Computed values

GLLB-SC predicts that C2 Hg1 N2 O2 (Cmce) (at 1.5 GPa) has a calculated direct band gap of 6.083 eV. Experiment gives C2 Hg1 N2 O2 (Cmce) at ambient pressure an optical gap of 4.4 eV (optical measurement). LAK gives C2 N2 Sn1 Te2 (P-1) a calculated direct band gap of 1.996 eV. GLLB-SC gives Ba1 Hf1 S4 (C2/c) a calculated direct band gap of 3.394 eV. GLLB-SC gives Ba3 S1 Se2 (P-3m1) (+2% biaxial strain in the (11-20) plane) a calculated direct band gap of 4.266 eV. HISS predicts that CH7N7O4 (Pc) (-3% biaxial strain in the (001) plane, other dimensions held) has a calculated direct band gap of 4.150 eV. HISS gives Cl1 Mn1 O3 (Cmc2₁) (at 4 GPa) a calculated direct band gap of 3.343 eV. r2SCAN+D3(BJ) gives Ge2 Hf1 S1 Se5 (Cm) a calculated direct band gap of 0.488 eV. r2SCAN-L predicts that Sr4NbSb3O14 (Cm) (-2% biaxial strain in the (001) plane) has a calculated direct band gap of 1.302 eV. AK13 predicts that C₆H₉FO₄ (P2₁2₁2₁) has a calculated direct band gap of 4.827 eV. vdW-DF-C09 predicts that Ag5 Cl1 Se2 (C2/m) (+1.6% biaxial strain in the (001) plane) has a calculated direct band gap of 1.185 eV. hybrid DFT (HSE06) predicts that Ge1 O8 Sr4 Ti1 (Cmmm) has a calculated direct band gap of 4.640 eV. r2SCANh predicts that RbKCdO2 (I4mm) (+3% biaxial strain in the (001) plane, other dimensions held) has a calculated direct band gap of 2.729 eV and a median of the energy distribution of optical transitions of 7.011 eV. CAM-B3LYP gives C4H10N4S2 (P-1) (at 4 GPa) a calculated direct band gap of 7.725 eV. hybrid DFT (HSE06) predicts that SrCa3O12 (C2) has a calculated direct band gap of 4.510 eV and a median of the energy distribution of optical transitions of 12.41 eV. rVV10 gives C₂₀H₁₆Br₂ (P-1) (+1.5% biaxial strain in the (001) plane) a calculated direct band gap of 2.960 eV. SG4 gives Na3AuS2 (R32) (on the lattice of Ag3AuS2) a calculated direct band gap of 2.962 eV. r2SCAN0 gives Mo2 S2 Se1 Te5 W2 (Cm) a calculated direct band gap of 2.304 eV. DFT (r2SCAN) predicts that Ba4Hf3S10 (I4/mmm) (+1.2% shear strain between [100] and [001]) has a calculated direct band gap of 1.344 eV. DFT (r2SCAN) predicts that Al5 As8 Ga3 (Cm) (Cm order with 58% unlike pairs) has a calculated direct band gap of 1.527 eV. Hartree-Fock predicts that Ca3 O1 Si1 (Imma) (+0.5% uniaxial strain along [010]) has a calculated direct band gap of 5.330 eV. As measured, unstrained Ca3 O1 Si1 (Imma) has a band gap of 0.87 eV (powder, diffuse reflectance). HSE06+D3 predicts that C1 S2 (P4₂/mnm) has a calculated direct band gap of 4.059 eV. WC predicts that PbPtO4 (P2/m) (remark: doubtful: the gap is so narrow that the bands may be crossed or inverted) has a calculated direct band gap of 0.272 eV. HLE17 predicts that HgCl2 (Pnma) (+4.5% biaxial strain in the (100) plane) has a calculated direct band gap of 3.712 eV. In experiments on unstrained HgCl2 (Pnma), the band gap is 4.4 eV. PBE0 predicts that alpha-B₂O₃ (P3₁21) (started as P3121) has a calculated direct band gap of 9.469 eV.